formula & symmetry & system & theory & remark & result & expt. \\
\hline
CdS & R3m & +2.25% equibiaxial strain in (0001) & DFT-LDA & - & strain energy per atom 7.623 meV atom⁻¹; mean in-plane normal stress in the tension-positive convention 2.215 GPa & - \\
SrRuCuSi₂ & I-4m2 & - & r2SCAN meta-GGA & - & ρλ along the c-axis 22.23 10⁻¹⁶ Ω m² & - \\
Al₂CO & R-3m & - & r2SCAN meta-GGA & - & unit-cell parameter a 3.060 Å; c-axis lattice parameter 29.22 Å; density 3.447 g/cc; ⟨dNN⟩ 1.948 Å; minimum distance from Al to its nearest neighbors 1.886 Å; longest Al–X distance (X = first-shell neighbor) 2.188 Å & Al2CO (wurtzite type, P63mc): density 3.09 g/cm³ (X-ray density, x-ray diffraction) \\
Lu₂YAlO₆ & R-3 & - & PET-MAD-S 1.6+D3(BJ) (machine-learned potential) & - & volume per atom 12 A^3/atom & - \\
CsScO2 & R-3m & - & HSE06 hybrid DFT & - & calculated lowest direct bandgap 4.064 eV & - \\
VRh & P4/mmm & - & PET-OMat-S (machine-learned potential) & - & volume per atom 14 A^3/atom & volume 13.58 Å³/atom (diffraction) \\
HfV2MoO6 & R3 & - & r²SCAN+D3(BJ) & doubtful & net magnetization 0.2 Bohr magnetons per atom & - \\
Y3Sc3PtSi2 & P-62m & - & vdW-DF3-opt2 & - & volume per atom 22 A^3/atom & - \\